Simulation summary

Experimentally, Ba3NiNb2O9 (P-3m1) has an ordered moment of 1.81 μB (for Ni, 2 K, neutron powder diffraction) and a saturation moment per atom of 0.1467 μB (polycrystal, in a saturating field, 1.4 K, high-field DC magnetization). DFT-r2SCAN gives triple perovskite barium nickel niobate a maximum on-site magnetic moment of 1.68 μB, a volume magnetization μ0M of 0.00 T and a FM stabilisation energy against the most favourable competing order of -3 meV per magnetic atom.

DFT-r2SCAN gives triclinic NiTi9O15 [#2] (remark: the magnetic order is undecided) a maximum on-site magnetic moment of 1.52 μB, a volume magnetization μ0M of 0.00 T, an absolute spin polarisation at the Fermi level of 0.00 % and a FM stabilisation energy against the most favourable competing order of -2 meV per magnetic atom.

Measurements on CoPt (CuAuI type, P4/mmm) find an ordered moment of 1.6 μB (for Co, atomically ordered). Measurements on CoPt (L1_0, P4/mmm) find a saturation magnetisation of 1.01 T. DFT-r2SCAN predicts that CoPt [C2/m] has a maximum on-site magnetic moment of 2.17 μB, a volume magnetization μ0M of 1.04 T, an absolute spin polarisation at the Fermi level of 58 % and a FM stabilisation energy against the most favourable competing order of 31 meV per magnetic atom.

r2SCAN+U gives NaCrV4O12 [C2/c] (remark: the magnetic order is undecided) a maximum on-site magnetic moment of 2.36 μB, a volume magnetization μ0M of 0.17 T and a FM stabilisation energy against the most favourable competing order of 0.0 meV per magnetic atom.